Simulation summary

Calculations on Ba2IrRuSi2 (#115) with r2SCAN+rVV10 yield a modulus of rigidity of 21.8 GPa, a Young's modulus E of 53.6 GPa, a Poisson's coefficient ν of 0.23, a mass density of 6.21 g/cm^3, a bulk modulus B of 22.6 GPa and a universal anisotropy index (5G_V/G_R + K_V/K_R − 6) of 7.6.
Calculations on ordered Hf0.375Zr0.625N (#166) with r2SCAN yield a modulus of rigidity of 161 GPa, a Young's modulus E of 403 GPa, a Poisson's coefficient ν of 0.25, a mass density of 9.63 g/cm^3, a bulk modulus B of 268 GPa and a universal anisotropy index (5G_V/G_R + K_V/K_R − 6) of 0.42.
Calculations on CoF6NiSn (#149) with r2SCAN+U yield a modulus of rigidity of 23.7 GPa, a Young's modulus E of 64.7 GPa, a Poisson's coefficient ν of 0.36, a mass density of 4.63 g/cm^3, a bulk modulus B of 76.5 GPa and a universal anisotropy index (5G_V/G_R + K_V/K_R − 6) of 1.0.
Calculations on Hf5MoSi4 (#83) with r2SCAN yield a modulus of rigidity of 114 GPa, a Young's modulus E of 278 GPa, a Poisson's coefficient ν of 0.22, a mass density of 10.6 g/cm^3, a bulk modulus B of 164 GPa and a universal anisotropy index (5G_V/G_R + K_V/K_R − 6) of 0.26.
With r2SCAN, we obtain for ScTiRh6 (P4/mmm) a modulus of rigidity of 111 GPa, a Young's modulus E of 286 GPa, a Poisson's coefficient ν of 0.29, a mass density of 10.3 g/cm^3, a bulk modulus B of 224 GPa and a universal anisotropy index (5G_V/G_R + K_V/K_R − 6) of 0.60.
Experimentally, Cl2Fe (R-3m) has a bulk modulus of 35.3 GPa. Experimentally, Cl2Fe (hexagonal, R-3m) has a density of 3.16 g/cm³ (298 K). With r2SCAN+U+rVV10, we obtain for Cl2Fe (#12) a modulus of rigidity of 10.0 GPa, a Young's modulus E of 26.7 GPa, a Poisson's coefficient ν of 0.33, a mass density of 3.26 g/cm^3, a bulk modulus B of 22.2 GPa and a universal anisotropy index (5G_V/G_R + K_V/K_R − 6) of 4.6.
Calculations on Al4Ga4La3 (#71) with r2SCAN yield a modulus of rigidity of 52.8 GPa, a Young's modulus E of 128 GPa, a Poisson's coefficient ν of 0.21, a mass density of 5.40 g/cm^3, a bulk modulus B of 72.3 GPa and a universal anisotropy index (5G_V/G_R + K_V/K_R − 6) of 0.27.
Calculations on AgBaIn6 (#123) with r2SCAN yield a modulus of rigidity of 19.7 GPa, a Young's modulus E of 51.6 GPa, a Poisson's coefficient ν of 0.31, a mass density of 6.98 g/cm^3, a bulk modulus B of 45.1 GPa and a universal anisotropy index (5G_V/G_R + K_V/K_R − 6) of 0.12.
With r2SCAN, we obtain for BaO9Te4 (#15) a modulus of rigidity of 18.5 GPa, a Young's modulus E of 47.0 GPa, a Poisson's coefficient ν of 0.27, a mass density of 5.48 g/cm^3, a bulk modulus B of 32.1 GPa and a universal anisotropy index (5G_V/G_R + K_V/K_R − 6) of 2.0.
Calculations on ScMnAu4 (P4/mmm) with r2SCAN yield a modulus of rigidity of 40.5 GPa, a Young's modulus E of 110 GPa, a Poisson's coefficient ν of 0.36, a mass density of 13.9 g/cm^3, a bulk modulus B of 129 GPa and a universal anisotropy index (5G_V/G_R + K_V/K_R − 6) of 1.9.
With r2SCAN, we obtain for SrNi2As2 (I4/mmm) a modulus of rigidity of 32.6 GPa, a Young's modulus E of 83.9 GPa, a Poisson's coefficient ν of 0.29, a mass density of 6.46 g/cm^3, a bulk modulus B of 58.3 GPa and a universal anisotropy index (5G_V/G_R + K_V/K_R − 6) of 2.0.
Calculations on HO6Ti2V (#14) with r2SCAN+U yield a modulus of rigidity of 80.8 GPa, a Young's modulus E of 209 GPa, a Poisson's coefficient ν of 0.29, a mass density of 4.15 g/cm^3, a bulk modulus B of 163 GPa and a universal anisotropy index (5G_V/G_R + K_V/K_R − 6) of 0.57.
Calculations on Co2Ir (#8) with r2SCAN yield a modulus of rigidity of 120 GPa, a Young's modulus E of 312 GPa, a Poisson's coefficient ν of 0.30, a mass density of 14.1 g/cm^3, a bulk modulus B of 261 GPa and a universal anisotropy index (5G_V/G_R + K_V/K_R − 6) of 0.18.
When Tl (P63/mmc) is measured, the shear modulus is 2.8 GPa (hexagonal), the Young's modulus is 8.27 GPa, the Poisson's ratio is 0.45 (polycrystal, 295 K), the density is 11.85 g/cm³ (hcp, 298 K) and the bulk modulus is 35.4 GPa. With r2SCAN, we obtain for hcp Tl a modulus of rigidity of 5.6 GPa, a Young's modulus E of 15.8 GPa, a Poisson's coefficient ν of 0.42, a mass density of 11.3 g/cm^3, a bulk modulus B of 31.7 GPa and a universal anisotropy index (5G_V/G_R + K_V/K_R − 6) of 1.4.
Calculations on ScNiRuIn (F-43m) with r2SCAN yield a modulus of rigidity of 68.6 GPa, a Young's modulus E of 179 GPa, a Poisson's coefficient ν of 0.30, a mass density of 8.42 g/cm^3, a bulk modulus B of 151 GPa and a universal anisotropy index (5G_V/G_R + K_V/K_R − 6) of 0.30.
Calculations on BiIrO8Y2 (#65) with r2SCAN yield a modulus of rigidity of 67.7 GPa, a Young's modulus E of 178 GPa, a Poisson's coefficient ν of 0.31, a mass density of 7.15 g/cm^3, a bulk modulus B of 155 GPa and a universal anisotropy index (5G_V/G_R + K_V/K_R − 6) of 3.0.
Calculations on Au4Sc5Zr (#123) with r2SCAN yield a modulus of rigidity of 41.2 GPa, a Young's modulus E of 109 GPa, a Poisson's coefficient ν of 0.32, a mass density of 9.05 g/cm^3, a bulk modulus B of 99.6 GPa and a universal anisotropy index (5G_V/G_R + K_V/K_R − 6) of 0.37.
With r2SCAN+rVV10, we obtain for ordered In0.75Al0.25Sb (#121) a modulus of rigidity of 24.6 GPa, a Young's modulus E of 63.3 GPa, a Poisson's coefficient ν of 0.28, a mass density of 5.38 g/cm^3, a bulk modulus B of 48.9 GPa and a universal anisotropy index (5G_V/G_R + K_V/K_R − 6) of 0.57.
Calculations on Ba2PPd8 (#38) with r2SCAN yield a modulus of rigidity of 37.6 GPa, a Young's modulus E of 101 GPa, a Poisson's coefficient ν of 0.34, a mass density of 8.97 g/cm^3, a bulk modulus B of 104 GPa and a universal anisotropy index (5G_V/G_R + K_V/K_R − 6) of 0.13.
Calculations on As4NiPd3Zr3 (#6) with r2SCAN yield a modulus of rigidity of 55.3 GPa, a Young's modulus E of 146 GPa, a Poisson's coefficient ν of 0.32, a mass density of 8.08 g/cm^3, a bulk modulus B of 134 GPa and a universal anisotropy index (5G_V/G_R + K_V/K_R − 6) of 0.24.
Calculations on Au2CuNi (#65) with r2SCAN yield a modulus of rigidity of 43.8 GPa, a Young's modulus E of 121 GPa, a Poisson's coefficient ν of 0.38, a mass density of 15.1 g/cm^3, a bulk modulus B of 168 GPa and a universal anisotropy index (5G_V/G_R + K_V/K_R − 6) of 3.9.
With r2SCAN+rVV10, we obtain for AgHgI4Li (#82) a modulus of rigidity of 5.6 GPa, a Young's modulus E of 15.1 GPa, a Poisson's coefficient ν of 0.35, a mass density of 5.44 g/cm^3, a bulk modulus B of 16.9 GPa and a universal anisotropy index (5G_V/G_R + K_V/K_R − 6) of 1.7.
With r2SCAN, we obtain for Hf4Rh7Si6 (#229) a modulus of rigidity of 105 GPa, a Young's modulus E of 270 GPa, a Poisson's coefficient ν of 0.28, a mass density of 10.4 g/cm^3, a bulk modulus B of 208 GPa and a universal anisotropy index (5G_V/G_R + K_V/K_R − 6) of 0.18.
Calculations on CMgRuSc2 (#123) with r2SCAN yield a modulus of rigidity of 79.4 GPa, a Young's modulus E of 197 GPa, a Poisson's coefficient ν of 0.24, a mass density of 4.52 g/cm^3, a bulk modulus B of 120 GPa and a universal anisotropy index (5G_V/G_R + K_V/K_R − 6) of 0.89.